Calculated properties

CsCl-type CaHg in Pm-3m | r²SCAN | V/N: 26.6 Å3/atom
MnFe2 in Cmme, biaxially strained by +1.6% in the (100) plane | MEAM (force field) | V/N: 12.1 Å3/atom
ScSbSTe2 in R3m, lattice fixed to that of InSbSTe2 | HSE | calculated minimum direct band gap: 1.429 eV
BiSbIBr5, ultrathin sheet | GLLB-SC | calculated minimum direct band gap: 4.139 eV
WMoTe4, ultrathin sheet | GGA-PBE | conduction band minimum below the vacuum level: 3.72 eV
cubic K2SnBr6 | PW91 (remark: doubtful: it includes the strain energy of another functional's geometry) | formation energy: -1.29 eV/atom; vs experimental value: K2SnBr6 (P21/c): formation enthalpy -1214 kJ/mol, or -1.398 eV per atom (at 298 K, by solution calorimetry)
CuSe in Pmmn | r2SCAN+D3(BJ) | V/N: 17.9 Å3/atom; vs experimental value: CuSe (P63/mmc): volume 19.31 Å³/atom (diffraction)
W3MoO12 in Pmm2, uniaxially strained by -2.4% along [010] | GGA-PBE | longest O bond length in the first coordination shell: 1.906 Å | avg. transverse strain εT: 0.949 %
δ-YH2 | PET-MAD-S 1.6 (machine-learned potential) | bulk modulus: 71 GPa; vs experimental value: bulk modulus 85.34 GPa (polycrystal, resonant ultrasound spectroscopy)
Sn2GePb5 in Pmm2 | MACE-MPA-0 (machine-learned potential) | V/N: 38.1 Å3/atom
TiO2 in Pnma | GFN1-xTB (tight binding) (remark: doubtful: it relaxed to a cell whose proportions differ from the given one's by over 8%) | V/N: 14.8 Å3/atom; vs experimental value: TiO2 (P42/mnm): volume 10.40 Å³/atom (diffraction)
TiMo2ReS8 in P3m1, lattice fixed to that of ZrMo2ReS8 | PBE+D3(BJ) | avg. NN distance rNN: 2.415 Å | ⟨dNN⟩ (Ti site, 6-fold coordination): 2.419 Å
SnSi3 in P-4m2 | GW (G0W0@LDA) | calculated bandgap: 0.61 eV
wurtzite InN in P63mc, -2.25% biaxial strain in the (11-20) plane | MACE-MPA-0 (machine-learned potential) (remark: without LO-TO splitting) | top zone-centre optical mode: 560 1/cm; vs experimental value: InN (F-43m): highest zone-centre phonon 457 cm⁻¹ (film, Raman scattering)
AgCuS2 in P2_1/c, biaxially strained by -0.75% in the (001) plane | GGA-PBE | V/N: 19.6 Å3/atom
AuCuSnBi in P3m1, biaxially strained by +1% in the (11-20) plane | r²SCAN | V/N: 22.4 Å3/atom
SnGe in Cm | PBEsol+SOC | calculated bandgap: 0.00 eV
Al2SeS in P63mc | PET-OMat-S+D3(BJ) (machine-learned potential) (remark: without LO-TO splitting) | top zone-centre optical mode: 474 1/cm
MoSiC2 in P6_3mc, biaxially strained by -2% in the (0001) plane | DFT-LDA | DOS near EF (about ±0.2 eV): 0.415 states/eV per atom
Nb4NiSi in P4/mcc | GGA-PBE | V/N: 16.2 Å3/atom
WMoSe4, sheet, +1.6% biaxial strain in its plane | r²SCAN | conduction band minimum below the vacuum level: 4.09 eV
alpha′-Ag3In in Pm-3m | GGA-PBE | intraband plasma frequency ωp (isotropic average): 8.241 eV | ρ × λ (directional average): 9.305 10⁻¹⁶ Ω m² | VRH Poisson's ratio: 0.380 | polycrystalline longitudinal elastic wave velocity vl: 3.331 km/s | polycrystalline transverse sound velocity: 1.466 km/s | Debye temperature from elastic wave velocities: 184.6 K
rhombohedral Sb in R-3m | GGA-PBEsol | V/N: 29.8 Å3/atom; vs experimental value: volume 29.96 Å³/atom (4 K, diffraction)
Ca3TaO4 in Pm-3m | GGA-PBEsol | V/N: 12.3 Å3/atom
GeSi2 in Imm2, (001) biaxial strain, ε∥ = +1.6%, ε⊥ = 0 | GFN1-xTB (tight binding) | lowest q = 0 optical phonon frequency ν_opt (minus sign if imaginary): 89.94 1/cm
Pb2ZrSnO6 in I4mm, (001) biaxial strain, ε∥ = +1%, ε⊥ = 0 | GGA-PBE | avg. NN distance rNN: 2.173 Å | shortest bond length from Pb to its first coordination sphere: 2.607 Å | longest Pb bond length in the first coordination shell: 2.607 Å
SnSi4C5 in R3m, (10-10) biaxial strain, ε∥ = +2%, ε⊥ = 0 | PET-OMat-S (machine-learned potential) | strain energy per atom: 13.11 meV per atom | direction-averaged in-plane stress σip (positive for tension): 8.752 GPa
MgAuAl in F-43m | MACE-MPA-0 (machine-learned potential) | formation energy: -0.41 eV/atom
C15 TiCo2 in Fd-3m | GGA-PBE | crystal density: 7.439 g/cm^3 | avg. NN distance rNN: 2.492 Å | length of lattice vector a: 6.664 Å | ⟨dNN⟩ (Ti site, 16-fold coordination): 2.793 Å; vs experimental value: a = 6.7 Å (α cF24)
MgCuO2 in Ama2 | MACE-MPA-0 (machine-learned potential) | lowest q = 0 optical phonon frequency ν_opt (minus sign if imaginary): 49.76 1/cm
chalcopyrite CuGaSe2, pressure: 6 GPa | SevenNet-0 (machine-learned potential) | V/N: 20.8 Å3/atom; vs experimental value: CuGaSe2 (I-42d) at ambient pressure: volume 21.76 Å³/atom (293 K, diffraction)
Ba4Bi3 in I-43d, -1.5% biaxial strain in the (111) plane | PW91 (remark: doubtful) | DOS near EF (about ±0.4 eV): 0.602 states/eV per atom